Simulation summary

r²SCAN run on Cr5Rh [P4/mmm] (remark: doubtful) finished: N(E) within ~0.2 eV of EF = 0.690 states/eV per atom, spin polarization ratio near the Fermi energy = 82.35 %, modulus of rigidity (Hill average) = 100.7 GPa, isotropic Young's modulus in the Voigt–Reuss–Hill (VRH) scheme = 239.2 GPa, elastic modulus C11 = 254.3 GPa, elastic modulus C12 = 41.62 GPa
SOGGA run on Co2PtPd [Pmmm], on the lattice of Co2PtCu finished: N(E) within ~0.2 eV of EF = 1.007 states/eV per atom, mean magnitude of the group velocity on the Fermi surface = 3.529 10⁵ m/s, spin polarization ratio near the Fermi energy = -61.61 %, largest single-site spin moment (m_max) = 1.747 μ_B, magnetocrystalline anisotropy energy (positive for an easy axis) = 0.332 meV/atom, magneto-crystalline anisotropy energy (MAE) per volume (positive values favour an easy axis) = 4.492 MJ/m³
r²SCAN run on NbAg3 [P4/nmm], -1% uniaxial strain along [001] finished: N(E) within ~0.2 eV of EF = 0.426 states/eV per atom, strain energy Es = 0.629 meV/atom, uniaxial stress (tension positive) = -1.067 GPa
revTPSS run on Ge3SiC6 [R3m] finished: N(E) within ~0.2 eV of EF = 0.137 states/eV per atom
DFT-LDA run on YGa [Cmcm], -2% uniaxial strain along [100] finished: N(E) within ~0.2 eV of EF = 0.891 states/eV per atom, mean magnitude of the group velocity on the Fermi surface = 2.933 10⁵ m/s
MS1 run on Y2ZnAl [P4/mmm] finished: N(E) within ~0.2 eV of EF = 0.521 states/eV per atom, mean magnitude of the group velocity on the Fermi surface = 4.000 10⁵ m/s
v2-sregTM run on IrCo2Cu2Al [Imm2] finished: N(E) within ~0.2 eV of EF = 0.816 states/eV per atom, spin polarization ratio near the Fermi energy = -36.20 %, largest single-site spin moment (m_max) = 1.518 μ_B
r²SCAN run on Pd2AgSn [P4/mmm] finished: N(E) within ~0.2 eV of EF = 0.576 states/eV per atom
AM05 run on In4NAs3 [Pmm2], +1.5% biaxial strain in the (001) plane finished: N(E) within ~0.2 eV of EF = 0.036 states/eV per atom
r²SCAN run on CuNiO2 [C2/c] finished: N(E) within ~0.2 eV of EF = 0.323 states/eV per atom, spin polarization ratio near the Fermi energy = 95.81 %, largest single-site spin moment (m_max) = 1.049 μ_B
r²SCAN run on NiCd6 [R-3m] finished: N(E) within ~0.2 eV of EF = 0.256 states/eV per atom
OFR2 run on NiCu3 [Pmm2], on the lattice of AuCu3 finished: N(E) within ~0.2 eV of EF = 0.646 states/eV per atom, mean magnitude of the group velocity on the Fermi surface = 3.973 10⁵ m/s
GGA-PBEsol run on In5P2Sb3 [Immm], +1.12% shear strain between [100] and [001] finished: N(E) within ~0.2 eV of EF = 0.514 states/eV per atom, strain energy Es = 0.357 meV/atom, shear stress σs = 0.405 GPa
HSE12s+SOC run on Hf2Ru2SiGe3 [Amm2], on the lattice of Hf2Ni2SiGe3 finished: N(E) within ~0.2 eV of EF = 0.421 states/eV per atom
GGA-PBEsol run on ScHf2N3 [P-3m1] finished: N(E) within ~0.2 eV of EF = 0.249 states/eV per atom, modulus of rigidity (Hill average) = 178.9 GPa, isotropic Young's modulus in the Voigt–Reuss–Hill (VRH) scheme = 435.6 GPa, elastic modulus C11 = 489.6 GPa, elastic modulus C12 = 133.8 GPa, elastic modulus C13 = 150.9 GPa
WC run on NiAgGa4 [P4/mmm], -3% uniaxial strain along [001] finished: N(E) within ~0.2 eV of EF = 0.339 states/eV per atom
AM05 run on Pd8Cu [I4/mmm] finished: N(E) within ~0.2 eV of EF = 1.709 states/eV per atom
r²SCAN run on Mo3Co2Cu3 [R32] (remark: doubtful: a missing or small moment may come from starting with too little spin, or none) finished: N(E) within ~0.2 eV of EF = 0.955 states/eV per atom, modulus of rigidity (Hill average) = 59.49 GPa, isotropic Young's modulus in the Voigt–Reuss–Hill (VRH) scheme = 162.9 GPa, elastic modulus C11 = 284.6 GPa, elastic modulus C12 = 161.4 GPa, elastic modulus C13 = 166.9 GPa
r²SCAN run on TaMoRu3Co3 [P-4m2] finished: N(E) within ~0.2 eV of EF = 0.842 states/eV per atom
DFT-LDA run on Mo2IrPt5 [Amm2], -1% biaxial strain in the (001) plane finished: N(E) within ~0.2 eV of EF = 0.838 states/eV per atom
MS-PBEl run on Ga3Sn5 [Pmmm] (remark: doubtful) finished: N(E) within ~0.2 eV of EF = 0.434 states/eV per atom
optB86b-vdW run on BaAg2AlSe4 [I222] finished: N(E) within ~0.2 eV of EF = 0.341 states/eV per atom
r2SCAN-L run on Ba2TiTaO6 [Fm-3m], at 3 GPa finished: N(E) within ~0.2 eV of EF = 0.229 states/eV per atom
GGA-PBEsol run on h-ZrRuP [P-62m], -1% biaxial strain in the (11-20) plane (remark: doubtful: the average over energy may be far from the value at the Fermi level itself, and can even change the other way) finished: N(E) within ~0.2 eV of EF = 0.623 states/eV per atom
GGA-PBEsol run on CsCl-type RhIn finished: N(E) within ~0.2 eV of EF = 0.608 states/eV per atom, mean magnitude of the group velocity on the Fermi surface = 3.809 10⁵ m/s
LDA+SOC run on NiCrSb2 [P63/mmc] (remark: not the ground state) finished: N(E) within ~0.2 eV of EF = 0.830 states/eV per atom, largest single-site spin moment (m_max) = 3.004 μ_B, maximum absolute site-resolved orbital moment m_orb = 0.003 μ_B
DFT-LDA run on Ru2NiAl [P4/mmm] finished: N(E) within ~0.2 eV of EF = 0.872 states/eV per atom, mean magnitude of the group velocity on the Fermi surface = 3.673 10⁵ m/s
HSE run on Zr5Zn4Al [P4/mmm] (remark: doubtful: it relaxed to a cell whose proportions differ from the given one's by over 8%) finished: N(E) within ~0.2 eV of EF = 0.387 states/eV per atom, modulus of rigidity (Hill average) = 44.23 GPa, isotropic Young's modulus in the Voigt–Reuss–Hill (VRH) scheme = 117.1 GPa, elastic modulus C11 = 138.8 GPa, elastic modulus C12 = 91.70 GPa, elastic modulus C13 = 100.9 GPa
GGA-PBEsol run on CoPt [Pmma], at 20 GPa finished: N(E) within ~0.2 eV of EF = 0.972 states/eV per atom, mean magnitude of the group velocity on the Fermi surface = 3.428 10⁵ m/s, spin polarization ratio near the Fermi energy = -53.52 %, modulus of rigidity (Hill average) = 118.0 GPa, isotropic Young's modulus in the Voigt–Reuss–Hill (VRH) scheme = 318.0 GPa, largest single-site spin moment (m_max) = 1.827 μ_B; vs experimental value: CoPt (P4/mmm) at ambient pressure: ordered moment 1.7 μB (powder, for Co, neutron diffraction); CoPt (phase not stated) at ambient pressure: Young's modulus 196.13 GPa (tempered after quenching, partly ordered)
GGA-PBEsol run on fcc aluminium, +1.12% shear strain between [001] and [110] finished: N(E) within ~0.2 eV of EF = 0.384 states/eV per atom, mean magnitude of the group velocity on the Fermi surface = 14.87 10⁵ m/s, strain energy Es = 0.405 meV/atom, shear stress σs = 0.536 GPa
GGA-PBEsol run on Sr4N4ClF [C2], on the lattice of Ba4N4ClF finished: N(E) within ~0.2 eV of EF = 0.465 states/eV per atom
GGA-PBEsol run on In3Al2N4Sb [R3m] finished: N(E) within ~0.2 eV of EF = 0.189 states/eV per atom